| crystal | symmetry | system | functional | remark | result | experiment |
|---|---|---|---|---|---|---|
| rocksalt indium mononitride | Fm3̄m | under uniaxial strain of -0.8% in the [001] direction | GGA-PBE | - | ρ_calc 8.222 g/cm^3; avg. NN distance r_NN 2.335 Å; d_min(In–first shell) 2.335 Å; maximum first-shell bond length around indium 2.360 Å; strain averaged over the two transverse directions 0.256 % | unstrained InN (P63mc): density 6.88 g/cm³ |
| hexagonal LiZnSb | P63mc | - | GGA-PBE | - | atomic volume 20.8 Å³ per atom | - |
| GeC₇ | P4̄3m | -1% (001) biaxial strain | GGA-PBEsol | - | directionally averaged hole effective mass (harmonic mean) 0.341 mₑ; strain energy per atom 3.510 meV/atom; average in-plane stress (σ_xx + σ_yy)/2 (tensile > 0) -8.155 GPa | - |
| CaF2-type cobalt disilicide | - | - | WC | doubtful: it includes the strain energy of another functional's geometry | enthalpy of formation -0.54 eV/atom | formation enthalpy -0.36 eV/atom |
| ScTaCO | P6̄m2 | - | TPSS | - | theoretical band-gap energy 0.00 eV | - |
| ZrMn₆Al₃As₃ | P6̄m2 | +1.5% (0001) biaxial strain | PET-OMat-S (machine-learned potential) | - | strain energy per atom 6.748 meV/atom; average in-plane stress (σ_xx + σ_yy)/2 (tensile > 0) 4.792 GPa | - |
| Pb6S5Se | C2/m | at 4 GPa | PET-OMAD-S (machine-learned potential) | - | atomic volume 24.5 Å³ per atom | - |
| InAuS3 | C2/c | +1.2% biaxial strain in the (100) plane | PET-OMAD-S (machine-learned potential) | - | strain energy per atom 1.058 meV/atom; average in-plane stress (σ_xx + σ_yy)/2 (tensile > 0) 0.657 GPa | - |
| hexagonal diamond Si | P63/mmc | +1% uniaxial strain along [1-100] | SCC-DFTB (tight binding) | - | atomic volume 20.5 Å³ per atom | unstrained Si (Fd-3m): volume 20.02 Å³/atom (diffraction) |
| boron nitride | P6̄m2 | +0.8% (0001) biaxial strain | LDA | - | theoretical lowest direct band-gap energy E_dir 4.210 eV | BN (hexagonal (layered), P63/mmc): smallest direct gap 6.42 eV (film, 300 K, photocurrent excitation spectroscopy) |
| AlPS4 | P-42c | +1% biaxial strain in the (001) plane | rev-vdW-DF2 | - | softest optical mode frequency at q = 0 (negative if unstable) 67.77 1/cm | - |
| CaH₄ZnO₄ | - | 2D slab, in-plane strain: +0.5%, biaxial | HSE06@PBE | - | ionization energy 5.96 eV | - |
| MoNi | P4/mmm | +1.6% (001) biaxial strain | LDA | - | electronic DOS in a window of about ±0.2 eV centered on the Fermi energy 1.032 states/eV per atom; Fermi velocity averaged over the Fermi surface 3.931 10⁵ m/s; strain energy per atom 6.123 meV/atom; average in-plane stress (σ_xx + σ_yy)/2 (tensile > 0) 5.521 GPa | - |
| Ba₃GeS₄ | Pm3̄m | - | GGA-PBEsol | - | ρ_calc 4.311 g/cm^3; avg. NN distance r_NN 3.090 Å; lattice constant a 6.181 Å; average of the 6 shortest interatomic distances from the Ge site 3.090 Å | - |
| Hf₆CN₅ | P3̄m1 | - | GGA-PBE | - | enthalpy of formation -1.65 eV/atom | - |
| cubic Mn₃Ga | Fm3̄m | - | GGA-PBEsol | not the ground state | ρ_calc 8.645 g/cm^3; avg. NN distance r_NN 2.446 Å; lattice constant a 5.648 Å; average of the 8 shortest interatomic distances from the Mn site 2.446 Å | Mn3Ga (D0_3, Fm-3m): a = 5.91 Å (cubic, out-of-plane parameter, film on V (001)); Mn3Ga (tetragonal, I4/mmm): density 7184 kg/m³ (300 K, from X-ray cell) |